Computed values

Task: estimate the r²SCAN result for V17Si40 (C2).
Answer: mean atomic volume 13.1 Å³ per atom

Task: estimate the r2SCANh result for AgSbO3 (Pnn2).
Answer: mean atomic volume 13.7 Å³ per atom
When AgSbO3 (Fd-3m) is measured, the volume is 13.44 Å³/atom (298 K, diffraction).

Task: estimate the r²SCAN result for O$_7$PbV$_2$ (No. 163).
Answer: mean atomic volume 17.6 Å³ per atom

Task: estimate the r2SCAN+rVV10 result for AsGa$_4$P$_2$Sb (No. 7).
Answer: mean atomic volume 22.5 Å³ per atom

Q: What does r2SCAN+rVV10 give for AlAs$_2$Ga (No. 29)?
A: The mean atomic volume is 22.6 Å³ per atom.

Q: What does GGA-PBEsol give for CsCuSSiTe$_2$ (No. 20)?
A: The mean atomic volume is 30.5 Å³ per atom.

Q: What does r²SCAN give for O$_6$TeZn$_3$ (No. 206)?
A: The mean atomic volume is 11.1 Å³ per atom.
Experiment gives O6TeZn3 (C2/c) a volume of 11.32 Å³/atom (293 K, diffraction).

Task: estimate the r²SCAN result for Bi$_2$La$_5$Ni (No. 62).
Answer: mean atomic volume 32.4 Å³ per atom